Computed values

formula & space group & system & theory & remark & result & lab value \\
\hline
Nb$_3$Cr & Fm$\bar{3}$m & neutral niobium on the chromium site, supercell size: 32 atoms, chemical potential limit: Nb-rich & TM & - & defect formation energy 0.20 eV & - \\
NbMo$_4$SSe$_9$ & Cm & sheet, number of layers: 1 & r2SCAN+D3(BJ) & doubtful & work function 5.61 eV & - \\
(100)-oriented HfGeO$_4$ surface & I4$_1$/amd & slab thickness = 10.0 Å & r2SCAN+D3(BJ)-ATM & - & ionization potential 7.55 eV & - \\
ε-InSe & - & iron-for-selenium substitution (site 1 of 2), doped with 25% iron & DFT (PBEsol) & doubtful: the moment doesn't fit the electron count, so bands are partly filled on this k-mesh & theoretical gap between filled and empty levels 0.000 eV & - \\
RbBeCl$_3$ & Cmc2$_1$ & neutral interstitial fluorine, 30-site supercell & r2SCAN meta-GGA & - & largest shift of a host atom 1.382 Å & - \\
Ag2In3 & C2/m & (100) surface, 9.0 Å film & r2SCAN meta-GGA & - & surface energy 0.39 J/m² & - \\
Sb2Se2Te & R3m & Fe substituting for Sb (next to 3 Se and 3 Te), 1 in 14 & mBEEF & - & net spin moment of the cell 5.001 μB; largest spin moment on one atom 3.652 μB & - \\
Fe$_4$CoNi$_2$ & Fmm2 & - & DFT (PBEsol) & - & density of states within about 0.4 eV of the Fermi level 1.095 states/eV per atom; spin polarisation near the Fermi level -28.23 %; largest spin moment on one atom 2.587 μB & - \\
(001)-oriented GeSiO$_4$ surface & P$\bar{4}$2$_1$m & slab thickness = 16.8 Å & r2SCAN meta-GGA & - & electron affinity 5.01 eV & - \\
(11$\bar{2}$0)-oriented PtNiAl$_3$ surface & P3m1 & slab thickness = 6.2 Å & DFT (PBEsol) & - & density of states within about 0.2 eV of the Fermi level 0.475 states/eV per atom & - \\
(100)-oriented MgHgTe$_2$ surface & Pmn2$_1$ & slab thickness = 4.6 Å & HISS+SOC & - & theoretical smallest direct gap 2.832 eV & - \\
In$_4$GaAl$_2$As$_7$ & R3m & neutral interstitial fluorine, vs. pure elements, 42 atoms/cell & BEEF-vdW & doubtful: it includes the strain energy of another functional's geometry & defect formation energy -2.06 eV & - \\
Cs$_2$AuH$_5$ & I4mm & - & HSE06 hybrid DFT & - & theoretical gap between filled and empty levels 2.272 eV & - \\
(11$\bar{2}$0)-oriented CdS surface & R3m & slab thickness = 8.2 Å & HSE06 hybrid DFT & - & ionization potential 6.68 eV & CdS (P63mc): ionisation energy = 7.26 eV (photoemission) \\
Y3Ge2 & P4/mbm & (101) surface, 7.3 Å film & r2SCAN meta-GGA & - & work function 3.14 eV & - \\
(100)-oriented RbCuO$_2$ surface & C2/c & slab thickness = 6.4 Å & r2SCAN meta-GGA & - & surface energy 0.29 J/m² & - \\